Computed values

[r²SCAN] Ga1 La1 Pd1 (space group Pnma): shear modulus of elasticity = 24 GPa, elastic modulus (E) = 64 GPa
[r²SCAN] Al2 Mg1 N4 Sn1 (space group Pmn21): mass per unit volume = 4.37 g/cm3, energy above the lowest-energy combination of other phases = 24 meV atom⁻¹, cohesion energy = 4.96 eV/atom
[r²SCAN+D4] Nb1 Se4 Ti1 (space group P2/m): volume = 22 Å³ per atom
[r²SCAN+rVV10] Cu1 I1 S9 Zn9 (space group Pmc21): mass per unit volume = 4.40 g/cm3, energy above the lowest-energy combination of other phases = 25 meV atom⁻¹, cohesion energy = 3.28 eV/atom
[r²SCAN] B4 C1 Cs1 N3 (space group P63/mmc): mass per unit volume = 2.81 g/cm3, energy above the lowest-energy combination of other phases = -66 meV atom⁻¹, cohesion energy = 6.29 eV/atom
[derived from a search for surface states (r²SCAN)] Be1 O9 Si4 (space group Cc): bulk bandgap retention at the surface with a semilocal functional = 99 %
[r²SCAN, without spin-orbit coupling, over all directions] Al1 La1 O4 Sr1 (space group I4mm): me* = 0.70 m₀
[r²SCAN] Al1 Hf1 Sc1 (space group Cmmm): ΔEf = -0.2 eV/atom
[r²SCAN] K7Cu5Au24 (space group Immm), (010) surface: surface energy per unit area = 0.3 J m⁻²
[r²SCAN] O1 Sc1 (space group Fm-3m): ΔEf = -3.1 eV/atom
[r²SCAN] Mg9 O12 V2 (space group C2/m): net spin moment = 0.0 μ_B/atom
[r²SCAN+U] Ce7 Ni2 O16 (space group Cmmm): mass per unit volume = 6.94 g/cm3, energy above the lowest-energy combination of other phases = 111 meV atom⁻¹
[r²SCAN+rVV10] Ge1 Se1 Te1 (space group Pna21): ΔEf = -0.1 eV/atom
[r²SCAN] W2Si (space group P42/mnm), (001) surface: surface energy per unit area = 2.3 J m⁻²
[r²SCAN] Ti3TeS4 (space group R-3m): largest site-resolved magnetic moment = 0.52 μB, saturation magnetisation μ_0M_s = 0.01 T, absolute DOS spin polarization at EF = 0.00 %
[HSE] SrAgGeTaO6 (space group P4/nmm): ΔEf = -2.2 eV/atom
[r²SCAN+rVV10, without spin-orbit coupling, averaged at 300 K, over all directions] Na3Pr2YO6 (space group Fddd): avg. mh* = 1.00 m₀
[r²SCAN] C4 Ti1 Zr3 (space group Pm-3m): mass per unit volume = 6.17 g/cm3, energy above the lowest-energy combination of other phases = 71 meV atom⁻¹, cohesion energy = 7.45 eV/atom, electronic DOS g(EF) = 0.12 per eV per atom
[r²SCAN] Hf2 N7 Sc6 (space group P-3m1), dilute O solute: E_sol(O_N) = -7.55 eV, enthalpy of solution of O substituting for N at the solubility limit = -0.54 eV, change in supercell volume on replacing one nitrogen atom with oxygen = -1.3 Å³
[r²SCAN] CsBa2Nb3O10 (space group P4/mmm): volume = 16 Å³ per atom [experiment: volume = 15.40 Å³/atom (diffraction)]
[HSE06 with spin-orbit coupling where it matters, at 300 K] SiO(SO4) (space group C2/c): electron density-of-states effective mass (HSE06) = 0.57 m₀
[r²SCAN+rVV10] O7 Sn1 Ti1 W1 (space group P21/c): calculated minimum direct band gap = 2.01 eV
[r²SCAN] Cd3 Ga2 O12 Te2(001) slab (space group I41/acd): surface energy per unit area = 1.1 J m⁻²
[HSE] Tl2CdGeTe4 (space group I-42m): calculated electronic band gap = 0.7 eV
[HSE06, as a correction to r²SCAN+rVV10] Ga3Al2O6(AsO4) (space group R-3), (0001) surface: IP_HSE06 = 10.56 eV, HSE06 electron affinity = 6.75 eV
[r²SCAN+rVV10] Ga2 K1 S4 Tl1(001) slab (space group C2/c): surface energy per unit area = 0.3 J m⁻²
[r²SCAN] SrMg2As2 (space group Pnma): mass per unit volume = 3.80 g/cm3, energy above the lowest-energy combination of other phases = 98 meV atom⁻¹, cohesion energy = 3.25 eV/atom
[r²SCAN] Au8 N3 Ti4 (space group P-3m1): mass per unit volume = 13.97 g/cm3, energy above the lowest-energy combination of other phases = 22 meV atom⁻¹, cohesion energy = 4.89 eV/atom, electronic DOS g(EF) = 0.37 per eV per atom
[r²SCAN+U] Lu3 O6 Ti1 (space group R-3): mass per unit volume = 8.47 g/cm3, energy above the lowest-energy combination of other phases = -13 meV atom⁻¹
[DD-r²SCANH with spin-orbit coupling] Mg3CdSe4 (space group P-43m): calculated electronic band gap = 3.7 eV
[HSE] Ac1 K1 O4 Si1 (space group Pnma): calculated electronic band gap = 6.4 eV
[HSE] Hf3 O8 Sn2 (space group P21/c): calculated minimum direct band gap = 3.20 eV, calculated electronic band gap Eg with SOC included = 3.00 eV